Calculated properties

compound, symmetry, system, method, remark, highest zone-center phonon frequency [cm⁻¹], experiment
TaV4Mo3, P4/mmm, -, PET-OMat-S (machine-learned potential), without LO-TO splitting, 278, -
Ba3Sr3As2PBr3, Cm, "+3.6% biaxial strain in the (010) plane, other dimensions held", GGA-PBEsol, without LO-TO splitting, 204, -
Ba3Sc4O9, R-3, +3% biaxial strain in the (11-20) plane, r²SCAN, without LO-TO splitting, 683, -
SrPb2S3 (strontium lead sulfide), P-3m1, -, PET-MAD-S 1.6 (machine-learned potential), without LO-TO splitting, 245, -
Cd2HgS2Te, Imm2, -, HSE, without LO-TO splitting, 272, -
Sr2AsI, R-3m, +1.5% uniaxial strain along [1-100], GGA-PBEsol, without LO-TO splitting, 152, -
fluorite-type SrCl2, Fm-3m, -0.8% uniaxial strain along [110], PBEsol+D3(BJ), without LO-TO splitting, 193, -
Ga3BP4, R3m, uniaxial strain ε = +2% along [0001], GGA-PBEsol, without LO-TO splitting, 696, -
Pt2NiCuAl2, R3m, +6.75% shear strain between [1-100] and [11-20], PET-OMat-S (machine-learned potential), without LO-TO splitting, 318, -
CuHg2InS4, Cm, -, MACE-MPA-0 (machine-learned potential), without LO-TO splitting, 295, -
CdHgZn2S4, P-42m, +1.8% shear strain between [110] and [001], GGA-PBEsol, without LO-TO splitting, 303, -
LuGa2AlO6 (lutetium gallium aluminum oxide), R-3, -, HSE, without LO-TO splitting, 702, -
La2Mn2O3Te2, I4/mmm, "biaxially strained by -2.4% in the (100) plane, cell otherwise fixed", MACE-MPA-0 (machine-learned potential), without LO-TO splitting, 520, -
BaAg2SnS4 (barium silver tin sulfide), I222, -, r²SCAN, without LO-TO splitting, 348, -
ordered Sr0.5Ca1.5Zn, P4mm, -, GGA-PBEsol, without LO-TO splitting, 173, -
Mg-Zr-Ir compound MgZr2Ir3, P4/mmm, -, GGA-PBEsol, without LO-TO splitting, 353, -
Li2ScTlS2Se2, P1, -, r²SCAN, without LO-TO splitting, 354, -
Ti-Cu-Al compound TiCu2Al, P2/m, -, GGA-PBEsol, without LO-TO splitting, 358, -
Nb-Co-Ga compound NbCoGa2, P4/mmm, -, MACE-MPA-0 (machine-learned potential), without LO-TO splitting, 229, -
Ta-W compound TaW5, Cmmm, "-3.6% uniaxial deformation along [001], cell otherwise fixed", EAM (force field), without LO-TO splitting, 249, -
BSi2As, I-42d, +0.75% biaxial strain in the (001) plane, PET-MAD-S 1.6+D3(BJ) (machine-learned potential), without LO-TO splitting, 737, -
2H-SiC, P63mc, +0.5% uniaxial strain along [11-20], r²SCAN, without LO-TO splitting, 846, "unstrained SiC (3C (zinc blende), F-43m): highest zone-centre phonon = 797.5 cm⁻¹ (292 K, FTIR reflectance)"
BeO (beryllium oxide), P6_3/m, at 1.5 gigapascals, GGA-PBEsol, without LO-TO splitting, 1055, "BeO (bromellite, P63mc) at ambient pressure: highest zone-centre phonon = 1097 cm⁻¹ (Raman)"
NaTbO2, I41/amd, -1% biaxial strain in the (001) plane, GGA-PBEsol, without LO-TO splitting, 390, -